formula, space group, case, method, remark, result, experiment
PdRh3Co6, Amm2, -, PBEsol, -, formation energy 0.08 eV/atom, -
V2Te, P4/nmm, -, r2SCAN+D3(BJ), -, volume 17.8 Å³/atom, -
Si2C3, C2/m, -, HSE12, -, volume 9.8 Å³/atom, -
CaTe, P63/mmc, -, HSE06, -, calculated band gap 2.46 eV, CaTe (Fm-3m): optical gap 4.1 eV
SiC2N4, Pn-3m, at 1 GPa, r2SCAN, without LO-TO splitting, highest zone-center phonon frequency 2478 cm-1, -
PdNiAuIn, Pmmm, under biaxial strain of -2% in the (001) plane, WC, -, density of states within about 0.2 eV of the Fermi level 0.286 states/eV per atom, -
TiGe, P4/mmm, -, PBEsol+DMFT, -, largest lasting moment of a d shell in the paramagnet 0.104 μB; largest instantaneous moment of a d shell 1.611 μB; mass enhancement of the quasiparticles 1.170, -
MnPd2In, Fm-3m, -, PBEsol, -, density of states within about 0.2 eV of the Fermi level 0.474 states/eV per atom; mean Fermi velocity 6.964 10⁵ m/s; spin polarisation near the Fermi level -22.04 %; largest spin moment on one atom 3.955 μB, "ordered moment 4.3 μB (powder, for Mn, neutron diffraction)"